formula, symmetry, system, functional, mean atomic volume [A^3/atom], experiment
TaMo2, P-3m1, -, PBE, 17, -
CrB-type molybdenum monoboride, -, -, PBEsol, 10, MoB (I41/amd): volume 10.23 Å³/atom (diffraction)
cubic boron phosphide, -, at a pressure of 10 GPa, PET-OMAD-S (machine-learned potential), 11, BP (F-43m) at ambient pressure: volume 11.77 Å³/atom (diffraction)
BaPbO3, R3m, -, r²SCAN, 16, BaPbO3 (C2/m): volume 15.47 Å³/atom (diffraction)
PTO, "P4mm, #99", (001) in-plane biaxial strain of +3%, PET-OMAD-S (machine-learned potential), 13, unstrained PbTiO3 (P4mm): volume 12.63 Å³/atom (diffraction)
alpha-aluminum, -, "ε_[110] = +1%, uniaxial", revPBE, 16, unstrained Al (Fm-3m): volume 16.60 Å³/atom (diffraction)
epsilon-tantalum nitride, "P-62m, #189", at a pressure of 9 GPa, r²SCAN, 11, TaN (P-62m) at ambient pressure: volume 11.34 Å³/atom (diffraction)
sodium hexafluoroantimonate, "Fm-3m, #225", at a pressure of 6 GPa, LDA, 15, NaSbF6 (Fm-3m) at ambient pressure: volume 17.13 Å³/atom (diffraction)
rock salt sodium chloride, -, "ε_[110] = -1.6%, uniaxial", PBEsol, 22, unstrained NaCl (Fm-3m): volume 22.19 Å³/atom (diffraction)
W2TaTi, "P4mm, #99", -, SevenNet-0 (machine-learned potential), 16, -
Zn2MgO3, "I4/mmm, #139", -, r²SCAN, 10, -
monteponite (cadmium oxide), -, (111) in-plane biaxial strain of -1.5%, PBEsol, 13, unstrained CdO (Fm-3m): volume 12.94 Å³/atom (diffraction)
AlPtRuNb, "P4mm, #99", -, LDA, 15, -
NiAs-type CuSn, -, at a pressure of 6 GPa, PBEsol, 17, CuSn (P63/mmc) at ambient pressure: volume 19.33 Å³/atom (diffraction)
2H-tin disulfide, -, (0001) in-plane biaxial strain of +0.75%, LDA, 22, -
ilmenite-type magnesium titanate, -, -, LDA, 10, volume 10.25 Å³/atom (diffraction)
SnSiO4, "I41md, #109", -, PBE, 10, -
Cu2Ca, "I4/mmm, #139", -, PBEsol, 18, -
B2 PdCu, Pm-3m, -, PBEsol, 13, volume 13.34 Å³/atom (diffraction)
AgCu2Ge, Fm-3m, -, PET-OMat-S (machine-learned potential), 15, -
NbTiHf2N4, "I-4m2, #119", -, PBEsol, 11, -
CdZnC2O6, "R-3, #148", -, PBE, 11, -
diamond cubic Si, Fd-3m, -, Tersoff (force field), 20, volume 20.02 Å³/atom (diffraction)
CaF2-type Ga2Pt, -, -, r²SCAN, 17, volume 17.21 Å³/atom (diffraction)
Sn3GeO8, Immm, -, PBEsol, 12, -
orthorhombic silicon disulfide, -, "ε_[100] = +3.6%, uniaxial", MACE-MPA-0+D3(BJ) (machine-learned potential), 24, unstrained SiS2 (Ibam): volume 24.96 Å³/atom (diffraction)
CdSnS2, P-4m2, -, MS2, 29, -
layered LiCoO2, R-3m, -2% biaxial strain in the (10-10) plane, PBEsol, 8, "unstrained LiCoO2 (R-3m): volume 8.04 Å³/atom (298 K, diffraction)"
zinc-blende InP, F-43m, +1% biaxial strain in the (111) plane, PBEsol, 26, unstrained InP (F-43m): volume 25.41 Å³/atom (diffraction)
hexagonal lanthanum oxysulfide, "P-3m1, #164", -, r²SCAN, 20, volume 19.70 Å³/atom (diffraction)
titanium disulfide, "I41/amd, #141", -, r²SCAN, 20, TiS2 (C2/m): volume 39.12 Å³/atom (diffraction)
K3OI, Pm-3m, at 2 GPa, PBEsol+D3(BJ), 26, K3OI (Pm-3m) at ambient pressure: volume 29.49 Å³/atom (diffraction)